MACE-MPA-0 (machine-learned potential) predicts that tetragonal Sr2TiRuO6 (space group I4/m, #87) ((001) in-plane biaxial strain of -0.5%) has a volume of 12 Å³ per atom.

r2SCAN predicts that tetragonal silver indium selenide (space group I4/mcm, #140) has a volume of 24 Å³ per atom. In experiments on AgInSe2 (I-42d), the volume is 27.27 Å³/atom (diffraction).